{"formula": "Ra3GaN3", "sg": "P63/m", "xc": "HSE06", "computed band gap [eV]": 0.46}
{"formula": "KUCl5", "sg": "C2/c", "xc": "HSE06", "computed band gap [eV]": 3.37}
{"formula": "Y2Co3NiP4", "sg": "P-4m2", "xc": "r2SCAN", "computed band gap [eV]": 0.00}
{"formula": "Tl2Au2ThTe4", "sg": "C2/m", "xc": "HSE06", "computed band gap [eV]": 0.93}
{"formula": "RbBaAlF6", "sg": "P-31c", "xc": "HSE06", "computed band gap [eV]": 8.30}
{"formula": "MgCO3 (magnesium carbonate)", "sg": "Pnma", "xc": "r2SCAN", "computed band gap [eV]": 5.40}
{"formula": "VO(SeO3)·H2O", "sg": "P-1", "xc": "HSE06", "computed band gap [eV]": 3.74}
{"formula": "Rb2NpSe3", "sg": "C2/m", "xc": "HSE06", "computed band gap [eV]": 2.20}
{"formula": "Na2CuVF7", "sg": "Pnma", "xc": "HSE06", "computed band gap [eV]": 2.99}
{"formula": "Li3ScF6", "sg": "P-3c1", "xc": "HSE06", "computed band gap [eV]": 9.35}
{"formula": "AgGa5Se8", "sg": "C2", "xc": "r2SCAN", "computed band gap [eV]": 0.72}
{"formula": "AgNbCl6", "sg": "C2/m", "xc": "r2SCAN+rVV10", "computed band gap [eV]": 1.31}
{"formula": "Ba3As2S8", "sg": "P-3m1", "xc": "HSE06", "computed band gap [eV]": 2.18}
{"formula": "Rb2LaNpS4", "sg": "P2/m", "xc": "HSE06", "computed band gap [eV]": 1.71}
{"formula": "GdNi2SiH", "sg": "Cmcm", "xc": "HSE06", "computed band gap [eV]": 0.00}
{"formula": "Ba3GeO5", "sg": "I4/mcm", "xc": "GW (G₀W₀@r2SCAN)", "computed band gap [eV]": 5.20}
{"formula": "Hf2RuIr", "sg": "P4/mmm", "xc": "r2SCAN", "computed band gap [eV]": 0.00}
{"formula": "TbPdSn", "sg": "Pnma", "xc": "r2SCAN", "remark": "4f levels left out", "computed band gap [eV]": 0.00}
{"formula": "Cu2Mn(PO4)2", "sg": "P1", "xc": "HSE06", "computed band gap [eV]": 2.76}
{"formula": "Cd7ZnTe8", "sg": "F-43m", "xc": "HSE06", "computed band gap [eV]": 1.61}
{"formula": "HfCo2SiC", "sg": "Cmcm", "xc": "HSE06", "computed band gap [eV]": 0.00}
{"formula": "TlRu2(P2O7)2", "sg": "P-1", "xc": "HSE06", "computed band gap [eV]": 1.05}
{"formula": "LiCoPO4", "sg": "C2/c", "measured": "LiCoPO4 (Pnma): optical gap 4.6 eV (powder, main absorption edge in diffuse reflectance)", "xc": "HSE06", "computed band gap [eV]": 4.61}
{"formula": "LiCu3ZrS4", "sg": "P-43m", "xc": "HSE06", "computed band gap [eV]": 3.08}
{"formula": "SmAgPb", "sg": "P63mc", "xc": "r2SCAN", "remark": "4f levels left out", "computed band gap [eV]": 0.00}
{"formula": "SrSc2S3", "sg": "P-3m1", "xc": "HSE06", "computed band gap [eV]": 0.00}
{"formula": "C16H15AgN4O3S", "sg": "P-1", "xc": "r2SCAN+rVV10", "computed band gap [eV]": 2.49}
{"formula": "Cs2BaIn2Br6", "sg": "C2/m", "xc": "r2SCAN+rVV10", "computed band gap [eV]": 2.87}
{"formula": "Li2GaAlSe4", "sg": "I-4", "xc": "HSE06", "computed band gap [eV]": 3.59}
{"formula": "CsCeGeS4", "sg": "P21/m", "xc": "HSE06", "computed band gap [eV]": 3.26}
{"formula": "NaSc2F7", "sg": "Cmmm", "xc": "HSE06", "computed band gap [eV]": 8.38}
{"formula": "Na2CdO2", "sg": "P21/c", "xc": "HSE06", "computed band gap [eV]": 2.27}